Calculated properties

Within GGA-PBEsol, HgRbCs2F5 (Pmm2, #25) is found to have a calculated E_gap of 1.95 eV. Within r2SCAN+U, U8O19 (P63/mcm, #193) is found to have a calculated E_gap of 1.43 eV. GaZn2SbN4 (Pmn21, #31) was studied in HSE06 hybrid DFT, where its calculated E_gap equals 1.83 eV. Within r2SCAN meta-GGA, Cd2Lu (P6/mmm, #191) is found to have a calculated E_gap of 0.00 eV. Within HSE06 hybrid DFT, Sn2Pt2TaSc (I-42d, #122) is found to have a calculated E_gap of 1.53 eV. Within r2SCAN+U, V2MnBaLi2O8 (P-3, #147) is found to have a calculated E_gap of 2.71 eV. ZnSiO6H6 (Pc, #7) was studied in r2SCAN+rVV10, where its calculated E_gap equals 5.35 eV. PdTl2I4Br2 (P21/c, #14) was studied in HSE06 hybrid DFT, where its calculated E_gap equals 0.42 eV. Within r2SCAN meta-GGA, lithium lutetium silicate (I-4, #82) is found to have a calculated E_gap of 5.82 eV. Within HSE06 hybrid DFT, potassium metathioborate (Immm, #71) is found to have a calculated E_gap of 3.05 eV. TcAsP3 (P-1, #2) was studied in HSE06 hybrid DFT, where its calculated E_gap equals 1.18 eV. Within HSE06 hybrid DFT, Sn2MgBaS6 (P1, #1) is found to have a calculated E_gap of 3.04 eV. Within r2SCAN meta-GGA, Ni2ThB2C (I4/mmm, #139) is found to have a calculated E_gap of 0.00 eV. In experiments on Ni2ThB2C (I4/mmm), the band gap is 0 eV (LuNi2B2C type, a metal, no gap). Within HSE06 hybrid DFT, YLaS2I2 (P2/c, #13) is found to have a calculated E_gap of 3.68 eV. Zn4Cu3Pt (I4/mmm, #139) was studied in r2SCAN meta-GGA, where its calculated E_gap equals 0.00 eV. ZnLa2BaS5 (I4/mcm, #140) was studied in HSE06 hybrid DFT, where its calculated E_gap equals 2.33 eV. Within HSE06+D3, bismuth(III) sulfide (Pnma, #62) is found to have a calculated E_gap of 1.83 eV. As measured, Bi2S3 (Pnma) has a band gap of 1.3 eV (orthorhombic). Within HSE06 hybrid DFT, VCa2O4 (P42/ncm, #138) is found to have a calculated E_gap of 2.44 eV. Within r2SCAN+U, ferrous metasilicate (P-1, #2) is found to have a calculated E_gap of 2.93 eV. rubidium hexafluorotantalate (R-3, #148) was studied in HSE06 hybrid DFT, where its calculated E_gap equals 8.64 eV. Within HSE06 hybrid DFT, GaAuO2 (R-3m, #166) is found to have a calculated E_gap of 1.06 eV. Within r2SCAN meta-GGA, U3Pt3Ga8 (C2/m) is found to have a calculated E_gap of 0.00 eV. Within HSE06 hybrid DFT, α-Ga4GeO8 is found to have a calculated E_gap of 4.25 eV. Within an optimally tuned hybrid with spin-orbit coupling, ordered Cs0.5K0.5H (R-3m, #166) is found to have a calculated E_gap of 5.10 eV. selenium monosulfide (P2/c, #13) was studied in r2SCAN+rVV10, where its calculated E_gap equals 1.68 eV. yttrium bromide (R-3, #148) was studied in an optimally tuned hybrid with spin-orbit coupling, where its calculated E_gap equals 6.72 eV. AlBaLiAs2 (I-4m2, #119) was studied in HSE06 hybrid DFT, where its calculated E_gap equals 1.13 eV. Within HSE06 hybrid DFT, RbSbS2 (R-3m, #166) is found to have a calculated E_gap of 1.43 eV. Within HSE06 hybrid DFT, KPaO3 (Pm-3m) is found to have a calculated E_gap of 5.03 eV. TmScS2 (P-3m1) was studied in GGA-PBE (remark: 4f levels left out), where its calculated E_gap equals 0.00 eV. Within HSE06 hybrid DFT, CoMn2Ba2As2O2 (I4/mmm, #139) is found to have a calculated E_gap of 1.38 eV. Ti4MnSi3 (I4/mcm) was studied in r2SCAN meta-GGA, where its calculated E_gap equals 0.00 eV.